Compound & Symmetry & Case & Functional & Remark & Result & expt. \\
\hline
monoclinic Ga$_4$B$_3$P$_7$ & Cm & - & DFT (PBEsol) & doubtful & directional harmonic mean hole mass ⟨1/m$_h$*⟩⁻¹ 0.266 mₑ & - \\
GaAsP2 & - & sheet, +1.5% uniaxial strain along a shortest lattice vector & DFT (PBEsol) & doubtful & electron affinity 5.24 eV & - \\
monoclinic CrFeV$_2$O$_8$ & C2/m & - & r2SCAN meta-GGA & - & largest local magnetic moment (spin contribution) 4.110 μ_B & - \\
cubic TiRuTe & F$\bar{4}$3m & - & DFT (PBE) & - & directional harmonic mean hole mass ⟨1/m$_h$*⟩⁻¹ 0.602 mₑ & - \\
wolframite-type ScTaO4 & P2/c & +1.5% uniaxial strain along [001] & r2SCAN meta-GGA & - & distance from oxygen to the furthest atom in its first coordination sphere 2.171 Å; average lateral strain -0.448 % & - \\
orthorhombic Sr$_2$LaTaO$_6$ & Pmm2 & pressurized to 2 GPa & r2SCAN meta-GGA & doubtful: two programs disagree under PBEsol & electron band mass 0.52 mₑ & - \\
rhombohedral W$_3$Ru$_8$Al & R3m & - & r2SCAN meta-GGA & - & mean atomic volume 14.8 Å^3/atom & - \\
monoclinic ordered BaSn$_{0.5}$Ge$_{0.5}$F$_6$ & C2/m & - & BLYP & - & formation enthalpy -3.11 eV/atom & - \\
β-brass (CuZn) & - & - & DFT-LDA & - & DOS near E$_F$ (about ±0.2 eV) 0.244 states/eV per atom; average Fermi velocity 13.57 10⁵ m/s & - \\
SrZrPd4Ga4 & P4mm & -1.5% biaxial strain in the (001) plane & DFT (PBE) & - & mean atomic volume 18.7 Å^3/atom & - \\
tetragonal Ni$_3$Fe & I4/mmm & - & SevenNet-l3i5 (machine-learned potential) & - & formation enthalpy -0.08 eV/atom & - \\
trigonal CdHgZnS$_3$ & P3m1 & - & DFT (PBE) & - & lowest Γ-point phonon frequency excluding acoustic modes (imaginary reported as negative) 27.61 1/cm & - \\
trigonal InGa$_3$Al$_2$N$_6$ & P3m1 & +1.5% (0001) biaxial strain & DFT (PBE) & - & electron band mass 0.17 mₑ & - \\
hexagonal LiBeAs & P6$_3$/mmc & - & PET-MAD-S 1.6 (machine-learned potential) & - & mean atomic volume 15.8 Å^3/atom & LiBeAs (P4/nmm): volume = 14.57 Å³/atom (diffraction) \\
monoclinic ordered Ge$_{0.25}$Si$_{0.75}$ & P2/m & +0.5% strain applied along the [100] axis & GFN1-xTB (tight binding) & - & mean atomic volume 22.6 Å^3/atom & - \\
rhombohedral ordered Ta$_{0.8}$Nb$_{0.2}$C & R$\bar{3}$m & -1.5% (0001) biaxial strain & DFT (PBE) & - & DOS near E$_F$ (about ±0.2 eV) 0.344 states/eV per atom; strain-induced change in total energy 9.940 meV/atom; half-trace of the in-plane stress tensor (compression negative) -9.573 GPa & - \\
cubic ZrSi$_2$ & Fm$\bar{3}$m & - & PET-OMat-S (machine-learned potential) & - & formation enthalpy 0.21 eV/atom & ZrSi2 (C49, Cmcm): formation enthalpy = -159 kJ/mol (298 K) \\
orthorhombic Co$_4$Pt$_2$TiNiAl$_8$ & Imm2 & - & r2SCAN meta-GGA & - & mean atomic volume 12.9 Å^3/atom & - \\
tetragonal BaAl$_2$SnO$_6$ & P4/mmm & - & DFT (PBE) & - & unit-cell parameter a 3.855 Å; length of lattice vector c 7.487 Å; volumetric mass density 6.058 g/cc; mean distance to the closest neighbouring atom 2.035 Å & - \\
rhombohedral ScGaMgO$_4$ & R3m & - & SevenNet-0 (machine-learned potential) & - & mean atomic volume 11.6 Å^3/atom & - \\
monoclinic Ti$_3$SiSe$_8$ & C2/m & -1.6% (100) biaxial strain & DFT (PBEsol) & - & unit-cell parameter a 11.23 Å; cell length b 7.016 Å; length of lattice vector c 6.164 Å; volumetric mass density 5.495 g/cc; mean distance to the closest neighbouring atom 2.467 Å; d$_{min}$(Ti–first shell) 2.460 Å & - \\
cubic CoNiCuIn & F$\bar{4}$3m & - & DFT (PBE) & - & DOS near E$_F$ (about ±0.2 eV) 1.399 states/eV per atom; average Fermi velocity 2.141 10⁵ m/s; spin polarization near the Fermi level -66.79 %; largest local magnetic moment (spin contribution) 1.046 μ_B & - \\
NaInF4 & R-3m & - & DFT-LDA & - & electron band mass 0.52 mₑ & - \\
CdAl2SnO6 & P-3m1 & - & MACE-MPA-0+D3(BJ) (machine-learned potential) & - & incompressibility 120 GPa & - \\
LiMnPO4 & Pnma & - & WC & not the ground state & net spin moment 0.71 μB per atom & - \\
monoclinic SnGe$_2$Se$_3$ & C2/m & pressurized to 6 GPa & PBEsol0 & doubtful: the gap is so narrow that the bands may be crossed or inverted & computed band-gap energy 0.10 eV & - \\
GaSb3Se3Te3 & Cm & - & PBE+D3(BJ) & - & computed band-gap energy 0.00 eV & - \\
Ti4B3C & Pm & +1.6% biaxial strain in the (001) plane & DFT (PBE) & - & distance from boron to the furthest atom in its first coordination sphere 1.797 Å; perpendicular strain ε$_⊥$ along the (001) normal -0.765 % & - \\
orthorhombic CdHg$_2$Te$_3$ & Imm2 & - & RPBE & doubtful & arithmetic mean of the Voigt and Reuss shear moduli 13.96 GPa; isotropic Young's modulus in the Voigt–Reuss–Hill (VRH) scheme 37.31 GPa; ν (Hill average) 0.337; longitudinal acoustic velocity (polycrystalline average) 2.911 km/s; polycrystalline transverse sound velocity 1.445 km/s; Debye temperature from elastic constants 144.8 K & - \\
orthorhombic IrCu$_2$Al$_3$ & Fmm2 & - & SevenNet-l3i5 (machine-learned potential) & doubtful: it relaxed to a cell whose proportions differ from the given one's by over 8% & lowest Γ-point phonon frequency excluding acoustic modes (imaginary reported as negative) -95.97 1/cm & - \\
rhombohedral Li$_3$BiTe$_3$ & R3c & - & DFT-LDA & - & directional harmonic mean hole mass ⟨1/m$_h$*⟩⁻¹ 0.564 mₑ & - \\
chalcopyrite CuTlSe$_2$ & - & - & PET-OMAD-S (machine-learned potential) & - & mean atomic volume 25.1 Å^3/atom & volume = 24.81 Å³/atom (diffraction) \\